Calculated properties

compound & space group & case & method & theoretical energy band gap [eV] & experimental value \\
\hline
CuGeF6 & P-1 & (001) plane strained biaxially by -0.5% & HSE06 & 4.55 & - \\
ScGaAl intermetallic & P4/nmm & - & HSE06 & 0.00 & - \\
Sr2Pb4Te5S & C2/m & at the lattice parameters of Sr2Sn4Te5S & HSE06 & 1.59 & - \\
ScPdPtZn & F-43m & - & HSE06 & 0.00 & - \\
HfCu2Zn intermetallic & P4/mmm & at the lattice parameters of HfIr2Zn & HSEsol+SOC & 0.00 & - \\
VMoNbS6 & Cm & +2% biaxial strain in the (001) plane, other dimensions held & LDA & 0.00 & - \\
ZrAu2Ga & Fm-3m & on the lattice of ZrCu2Ga & rev-vdW-DF2 & 0.00 & - \\
lithium mercury aluminum selenide LiHg2AlSe4 & I-4 & (110) plane strained biaxially by +3% & LC-ωPBE+SOC & 5.89 & - \\
Rh2PtGa intermetallic & P4/mmm & at the lattice parameters of Rh2PtSn & r2SCAN & 0.00 & - \\
RaMgPH & P3m1 & - & HSEsol & 2.60 & - \\
strontium telluride Sr4Te3 & R-3m & - & r2SCAN & 0.00 & - \\
In2As2STe5 & R3m & - & B3PW91 & 0.86 & - \\
Sr2AuO2Cl & R-3m & at the lattice parameters of Sr2AuO2Br & r²SCAN50 & 6.93 & - \\
strontium palladium phosphide SrPdP & P63/mmc & - & HSE03+SOC & 0.00 & - \\
Fr4AgBr3 & Cmmm & - & HSE06 & 2.29 & - \\
strontium yttrium scandium oxide Sr4YSc7O16 & Pm & under 2 GPa pressure & HSE06 & 5.17 & - \\
Rb2CdF2Cl2 & I4/mmm & at 1.5 GPa & DD-RSH-CAM+SOC & 8.06 & - \\
indium gallium aluminum phosphide InGa2AlP4 & P-4m2 & (001) plane strained biaxially by +1% & revM06 & 3.29 & - \\
NaLiO2 & P63/mmc & - & HSE06 & 3.59 & - \\
MgZr2Al intermetallic & P4/mmm & - & rVV10 & 0.00 & - \\
lanthanum oxide La2O3 & P-3m1 & under 8 GPa pressure & GW (G0W0 from HSE06) & 5.69 & La2O3 (P-3m1) at ambient pressure: band gap = 5.5 eV (optical edge) \\
BeZn2 intermetallic & I4/mmm & - & HSE06 & 0.00 & - \\
strontium hafnium oxide SrHfO3 & R-3 & - & HSE06 & 6.22 & SrHfO3 (cubic perovskite, Pm-3m): band gap = 6.1 eV \\
Cu2CdGeSe3Te & Cm & uniaxial strain ∥ [010]: -1% & BLYP & 0.00 & - \\
beryllium telluride BeTe & P42/mnm & under 4 GPa pressure & vdW-DF2 & 2.15 & BeTe (F-43m) at ambient pressure: band gap = 2.8 eV \\
RbVCl6 & R-3 & - & rSCAN & 1.12 & - \\
ZrSe2S6 & C2/m & - & PBE0+SOC & 1.85 & - \\
SiS & Cmc21 & (010) biaxial strain, ε∥ = +3%, ε⊥ = 0 & r²SCAN+D3(BJ) & 0.15 & - \\
TaNb2C2 & R-3m & - & HSE06 & 0.00 & - \\
Ba2CN2Br2 & C2/m & - & HSE06 & 4.98 & - \\
In2PbI3Cl3 & P1 & - & HSE06 & 2.14 & - \\
HfSi3C4 & P-4m2 & - & M08-SO & 3.97 & - \\